Simulation summary

crystal & space group & system & method & remark & atomic volume [Å^3/atom] & observed \\
\hline
ordered ZnS0.5Se0.5 & P3m1 & uniaxially strained by +3% along [11-20] & PBEsol & - & 21.0 & - \\
alpha-aluminum & - & - & PBE+D3(BJ) & - & 15.6 & volume 16.60 Å³/atom (diffraction) \\
Sn2GeSi & P-4m2 & +0.5% uniaxial strain along [110] & GFN1-xTB (tight binding) & - & 28.0 & - \\
TaVCo intermetallic & Amm2 & - & PBE & - & 13.8 & - \\
BaNi2GeAs & C2/m & C2/m order with 56% unlike pairs & PET-OMat-S (machine-learned potential) & - & 20.4 & - \\
Al4CuNbRuTi & P-4m2 & uniaxially strained by +1.5% along [100] & PBE & - & 15.3 & - \\
BGaN2 & P3m1 & (0001) in-plane biaxial strain of +0.8% & MACE-MPA-0 (machine-learned potential) & - & 8.7 & - \\
Zr4WSi5 & R-3m & - & PBEsol & - & 18.3 & - \\
epsilon-Cu3Sn & Pmmn & - & SevenNet-l3i5 (machine-learned potential) & - & 14.4 & volume 14.05 Å³/atom (diffraction) \\
ferroelectric orthorhombic hafnia & - & (001) in-plane biaxial strain of -1.5% & LDA & - & 10.4 & unstrained HfO2 (P21/c): volume 11.53 Å³/atom (diffraction) \\
GaFeO3 & R32 & - & CHGNet 0.3.0 (machine-learned potential) & not the ground state & 10.3 & - \\
cobalt ferrite (CoFe2O4) & Fd-3m & (001) in-plane biaxial strain of +0.5% & LAK & doubtful: the cell isn't fully relaxed & 11.0 & - \\